{"compound": "BaN2O4SrTa2", "space_group": "I4mm", "method": "HSE06", "theoretical minimum direct band gap [eV]": 2.644, "measured": "BaN2O4SrTa2 (alloy, Pm-3m): band gap = 1.95 eV (diffuse reflectance)"}
{"compound": "LaO2", "space_group": "P-1", "method": "r2SCAN", "remark": "without LO-TO splitting", "highest-frequency Γ mode without LO–TO splitting [cm^-1]": 1002}
{"compound": "GaIn2N5Y2", "space_group": "R-3m", "method": "PBEsol", "volume per atom [Å³/atom]": 12.6}
{"compound": "HgSe3Zn2", "space_group": "C2", "method": "r2SCAN", "average distance from the Se site to its first coordination shell [Å]": 2.512}
{"compound": "BaMgTe2", "space_group": "R3m", "method": "MGGAC", "hole effective mass mh* harmonically averaged over directions [mₑ]": 0.391}
{"compound": "RbMg4P2Sb", "space_group": "P4/mmm", "method": "PBEsol", "bulk modulus K [GPa]": 26}
{"compound": "YSeI", "space_group": "Pmmn", "system": "-1% biaxial strain in the (001) plane", "method": "MACE-MPA-0+D3(BJ) (machine-learned potential)", "lowest zone-centre optic mode frequency (negative when imaginary) [cm^-1]": 40.67}
{"compound": "Cs2Pt", "space_group": "Fm-3m", "method": "LC-ωPBE", "theoretical electronic band gap [eV]": 5.96}
{"compound": "F6ThTl2", "space_group": "P-62m", "method": "r2SCAN", "low-frequency dielectric constant": 18.2}
{"compound": "CN4Ta3Ti2", "space_group": "P-6m2", "method": "SCAN", "volume per atom [Å³/atom]": 10.5}
{"compound": "Cd7S5Te2", "space_group": "R3m", "method": "PBEsol", "lowest zone-centre optic mode frequency (negative when imaginary) [cm^-1]": 17.50, "orientation-averaged phonon thermal conductivity at 300 K [W/(m·K)]": 3.455, "lattice thermal conductivity perpendicular to the c axis at 300 K [W/(m·K)]": 3.921, "average lattice thermal conductivity of the isotopically pure crystal at 300 K [W/(m·K)]": 3.525}
{"compound": "LaMnSi3", "space_group": "I4mm", "method": "r2SCAN", "density [g/cm³]": 5.277, "mean nearest-neighbour distance [Å]": 2.435, "lattice parameter a [Å]": 4.214, "c-axis lattice parameter [Å]": 9.858, "average nearest-neighbor distance at the 5-coordinate Mn site [Å]": 2.298}
{"compound": "AlF6LiRb2", "space_group": "P-3m1", "system": "-2% biaxial strain parallel to (11-20)", "method": "r2SCAN", "strain energy per atom [meV/atom]": 2.952, "average in-plane normal stress (+ tensile, − compressive) [GPa]": -1.685}
{"compound": "O4TeZn", "space_group": "P2/c", "method": "r2SCAN", "remark": "without LO-TO splitting", "highest-frequency Γ mode without LO–TO splitting [cm^-1]": 787}
{"compound": "Au4CaSrY2Zn4", "space_group": "C2/m", "method": "HSE06", "enthalpy of formation [eV atom⁻¹]": -0.63}
{"compound": "CaO6Sc2Sn", "space_group": "R3", "method": "rigid-ion Morse (force field)", "volume per atom [Å³/atom]": 12.4}